SrPbHg2O2S2 in P3m1, trigonal
functional: rev-vdW-DF2
hole mass (harmonic mean over directions): 0.570 m_e

hexagonal CdSe, under an applied pressure of 6 GPa
functional: r²SCAN
volume: 26.4 Å³ per atom
experiment: CdSe (P63mc) at ambient pressure: volume = 28.05 Å³/atom (diffraction)

MgSnBr6 in R-3, rhombohedral, ε_biax = -3% in the (0001) plane
functional: SevenNet-0 (machine-learned potential)
energy relative to the unstrained cell: 5.607 meV/atom
mean in-plane stress, positive in tension: -1.004 GPa

Ga3VO7 in R3m, rhombohedral, ε_biax = +2% in the (11-20) plane
functional: sX-LDA
calculated smallest direct gap: 4.948 eV

PS2 in C2
functional: HSE06+D3(BJ)
calculated smallest direct gap: 3.124 eV

InGa3As2Sb2 in R3m, rhombohedral, lattice parameters set to InAl3As2Sb2 values
functional: PET-MAD-S 1.6 (machine-learned potential)
lowest optical phonon at the zone centre (negative if imaginary): 39.81 cm⁻¹

PrAuSn in P6_3mc, hexagonal, lattice parameters set to PrAuGe values
functional: HSE
density of states within about 0.2 eV of the Fermi level: 0.132 states/eV per atom
spin polarisation near the Fermi level: 63.82 %
largest spin moment on one atom: 1.996 μB

Ga3AlAs2P2 in Cmm2, orthorhombic
functional: mBJ
calculated smallest direct gap: 2.030 eV

AuAgCl6 in R-3, rhombohedral, ε_biax = -0.5% in the (0001) plane
functional: r²SCAN
energy relative to the unstrained cell: 0.083 meV/atom
mean in-plane stress, positive in tension: -0.109 GPa

Ca2V2O7 in P-1, triclinic
functional: r²SCAN
lowest optical phonon at the zone centre (negative if imaginary): 64.95 cm⁻¹
mean electronic relative permittivity: 3.774
long-wavelength refractive index (mean over directions): 1.943

Sr2PtO4 in Imma, on the lattice of Ca2PtO4
functional: r²SCAN
mean distance to the nearest neighbour: 2.079 Å
mean distance from the Sr site to its first shell of neighbours: 2.320 Å

L12 VPd3
functional: SevenNet-l3i5 (machine-learned potential)
shear modulus (Hill average): 66.14 GPa
Young's modulus (Hill average): 176.6 GPa
elastic constant C11: 234.0 GPa
elastic constant C12: 150.7 GPa
elastic constant C44: 90.19 GPa
Poisson's ratio (Hill average): 0.335
experiment: VPd3 (I4/mmm): shear modulus = 75.5 GPa (ultrasonic sound velocities at 10 MHz)

Ag5Sn in C2, monoclinic
functional: MACE-MPA-0 (machine-learned potential)
volume: 19.0 Å³ per atom

BeAg2TiSe4 in I-42m
functional: r²SCAN
mean electron mass: 2.33 electron masses

TiW2N3 in P6_3mc, hexagonal
functional: TM
remark: doubtful: it includes the strain energy of another functional's geometry
energy of formation: -0.47 eV per atom

K2TeCl4 in I4/mmm, tetragonal
functional: BEEF-vdW
elastic Debye temperature: 158.8 K